Q: What does r2SCAN give for CsCl-type LaMg?
A: The B_0 is 34 GPa.

Task: estimate the r2SCAN+rVV10 result for Mn3RhTe8 [R-3m].
Answer: B_0 32 GPa

Q: What does r2SCAN give for Ca2GeLaN [P4/mmm]?
A: The B_0 is 70 GPa.

Q: What does r2SCAN give for B2CoMn [Amm2]?
A: The B_0 is 234 GPa.

Q: What does r2SCAN give for Ga5P3Se3 [Pmm2]?
A: The B_0 is 60 GPa.

Task: estimate the r2SCAN result for Ag2CuY8 [C2/m].
Answer: B_0 52 GPa

Q: What does r2SCAN give for S3YZr [Pnma]?
A: The B_0 is 95 GPa.

Task: estimate the r2SCAN+rVV10 result for CsZnInCl4 [P21/m].
Answer: B_0 17 GPa

Q: What does r2SCAN+rVV10 give for AgCuIn2Se4 [I-4]?
A: The B_0 is 59 GPa.

Task: estimate the r2SCAN result for Al3Co2 [I4/mmm].
Answer: B_0 161 GPa

Q: What does r2SCAN+rVV10 give for FIn2La6N [Fm-3m]?
A: The B_0 is 64 GPa.

Q: What does r2SCAN give for Al3Au4Sc [R-3m]?
A: The B_0 is 118 GPa.

Q: What does r2SCAN give for BaO6S2Sr [C2/c]?
A: The B_0 is 48 GPa.

Q: What does r2SCAN+U give for F8Fe2Hf [I-42m]?
A: The B_0 is 122 GPa.

Task: estimate the r2SCAN result for AgAu2Y2 [P4/mbm].
Answer: B_0 88 GPa

Q: What does r2SCAN give for OsO2 [Pa-3]?
A: The B_0 is 341 GPa.

Q: What does r2SCAN+rVV10 give for MnPt2Te6 [C2/m]?
A: The B_0 is 36 GPa.

Task: estimate the r2SCAN+rVV10 result for HfSe4Ta [C2/m].
Answer: B_0 40 GPa

Q: What does r2SCAN give for MgSn4 [I4/mmm]?
A: The B_0 is 45 GPa.

Task: estimate the r2SCAN result for ReB2-type ruthenium diboride.
Answer: B_0 312 GPa
Experimentally, RuB2 (Pmmn) has a bulk modulus of 281 GPa (X-ray diffraction under pressure).

Q: What does r2SCAN give for Y2CoGa8 [P4/mmm]?
A: The B_0 is 86 GPa.

Q: What does r2SCAN give for lithium zinc orthogermanate [Pmn2_1]?
A: The B_0 is 96 GPa.

Q: What does r2SCAN give for Dy-211 (BaCuDy2O5)?
A: The B_0 is 136 GPa.

Q: What does r2SCAN give for Au2BaMgZn2 [P-3m1]?
A: The B_0 is 62 GPa.

Q: What does r2SCAN give for AgAuSc2 [Fm-3m]?
A: The B_0 is 104 GPa.

Task: estimate the r2SCAN result for CaGa4Pt2Sc [Amm2].
Answer: B_0 107 GPa

Task: estimate the r2SCAN result for B4Fe2Ta [Immm].
Answer: B_0 252 GPa

Task: estimate the r2SCAN result for α-strontium metatantalate.
Answer: B_0 137 GPa

Task: estimate the r2SCAN result for FeMn3Si4 [R3].
Answer: B_0 191 GPa

Task: estimate the r2SCAN+U result for Fe10O11 [P-1].
Answer: B_0 164 GPa

Q: What does r2SCAN give for BaLu2O4 [Fd-3m]?
A: The B_0 is 120 GPa.

Q: What does r2SCAN+rVV10 give for potassium lanthanum sulfide [R-3m]?
A: The B_0 is 42 GPa.